At the PET-OMAD-S (machine-learned potential) level, In<sub>3</sub>GaN<sub>3</sub>As (P3m1, #156) shows a volume per atom of 17 A^3/atom. At the PBEsol+DMFT level, HfCo<sub>2</sub>Si<sub>2</sub> (I4/mmm, #139) ((110) plane strained biaxially by -2%) shows a largest local d moment surviving at long times in the paramagnet of 0.146 μB, a largest equal-time local magnetic moment of any d shell of 1.338 μB and a quasiparticle mass enhancement of 1.248. At the HSE06 level, TaRbSCl<sub>4</sub> (C2, #5) ((010) plane strained biaxially by -2%) shows a calculated band gap E<sub>g</sub> of 3.5 eV. At the MS-B86bl level, Ba2In2O5 (Ima2) (+2% biaxial strain in the (001) plane) shows a volume per atom of 18 A^3/atom. As measured, unstrained Ba2In2O5 (Ima2) has a volume of 16.97 Å³/atom (diffraction). At the PBEsol level, Ir<sub>2</sub>CoScB<sub>2</sub> (Cccm, #66) shows a D(E) averaged from about 0.4 eV below to about 0.4 eV above E<sub>F</sub> of 0.458 states/eV per atom, a G<sub>VRH</sub> of 127.1 GPa, a VRH-averaged elastic modulus E of 328.2 GPa, a maximum zone-centre phonon frequency ω<sub>max</sub> of the modelled cell of 819.4 1/cm, a ν<sub>H</sub> of 0.291 and a v<sub>L</sub> (polycrystal) of 6.030 km/s. According to TM, PdIr<sub>2</sub>Cr<sub>3</sub>Zr<sub>6</sub> (Cmmm, #65) (remark: doubtful: it includes the strain energy of another functional's geometry) has an E<sub>form</sub> of -0.3 eV/atom. At the HSEsol level, CrP (I41md) (on the lattice of VP) shows a D(E) averaged from about 0.2 eV below to about 0.2 eV above E<sub>F</sub> of 0.313 states/eV per atom, a spin polarization ratio near the Fermi energy of -28.80 % and a largest local magnetic moment (spin contribution) of 1.589 μB. At the AM05 level, GaIrS (Pmn2<sub>1</sub>, #31) shows a conduction-band effective mass of 0.54 m0. According to HISS, Co<sub>2</sub>LaSi (R-3m, #166) has a D(E) averaged from about 0.2 eV below to about 0.2 eV above E<sub>F</sub> of 0.370 states/eV per atom, an average band velocity magnitude at E<sub>F</sub> of 4.824 10⁵ m/s, a G<sub>VRH</sub> of 42.17 GPa, a VRH-averaged elastic modulus E of 113.3 GPa, an elastic constant C<sub>11</sub> of 235.6 GPa and an elastic constant C<sub>12</sub> of 68.71 GPa. At the SevenNet-l3i5 (machine-learned potential) level, Cu<sub>4</sub>ScMg (F-43m, #216) (+2% [111] uniaxial strain, lateral dimensions fixed) (remark: without LO-TO splitting) shows a highest Γ-point phonon frequency of 292 1/cm. According to HSE06, Cu2ZrS3 (C2/m) has a calculated band gap E<sub>g</sub> of 1.5 eV. According to RPA@r2SCAN, Cs2RbRhF6 (R-3) (remark: doubtful: it includes the strain energy of another functional's geometry) has an E<sub>form</sub> of -2.6 eV/atom. At the r²SCAN level, scheelite-type scandium orthovanadate (+1.5% equibiaxial strain in (001), other strain components zero) shows a static relative permittivity of 25. According to PET-OMat-S (machine-learned potential), Ti3Mg2 (R-3m) has a minimum optical phonon frequency ω<sub>min</sub> at the Γ point (imaginary modes negative) of 143.9 1/cm. At the r2SCAN+D3(BJ) level, BaBi2O4 (C2/m) (+2.4% biaxial strain in the (100) plane, other dimensions held) shows a strain energy of 5.633 meV atom⁻¹ and an average of the two in-plane principal stresses (tension taken as positive) of 1.847 GPa. According to vdW-DF2, ZrHfCa<sub>2</sub>As<sub>4</sub> (P2/m, #10) has an E<sub>form</sub> of -1.2 eV/atom. At the HSE06 level, KRbO<sub>2</sub> (C2/c, #15) (+2.25% [001] uniaxial strain, lateral dimensions fixed) shows an average nearest-neighbor distance of 2.115 angstrom, a distance from potassium to the closest atom in its first coordination shell of 2.701 angstrom and a maximum distance from K to its first-shell neighbors of 2.911 angstrom. According to PBEsol, PbSn<sub>4</sub>Se<sub>5</sub> (I4/m, #87) (under 2 GPa pressure) has a unit-cell parameter a of 9.360 angstrom, a c-axis lattice parameter of 5.914 angstrom, a density of 6.903 g/cc, an average nearest-neighbor distance of 2.933 angstrom, a distance from tin to the closest atom in its first coordination shell of 2.927 angstrom and a maximum distance from Sn to its first-shell neighbors of 2.963 angstrom. At the PBEsol+DMFT level, NbN (Pm-3m) shows a calculated band gap E<sub>g</sub> of 0.0 eV. When NbN (Fm-3m) is measured, the band gap is 0 eV (a metal, no gap). According to PBEsol, Sc<sub>2</sub>YLa<sub>5</sub>O<sub>12</sub> (P1, #1) has a conduction-band effective mass of 0.67 m0. At the r2SCAN+D3(BJ)-ATM level, PTaO<sub>4</sub> (Amm2, #38) shows a conduction-band effective mass of 1.35 m0. According to PET-OMAD-S+D3(BJ) (machine-learned potential), BeSe (beryllium selenide) (P4/nmm, #129) has a minimum optical phonon frequency ω<sub>min</sub> at the Γ point (imaginary modes negative) of 136.2 1/cm. At the r²SCAN level, CsNa2YCl6 (R3) (remark: doubtful) shows a hole effective mass (harmonic mean over directions) of 3.067 m0. According to r²SCAN, Mg<sub>2</sub>STe (R-3m, #166) (remark: without LO-TO splitting) has a highest Γ-point phonon frequency of 329 1/cm.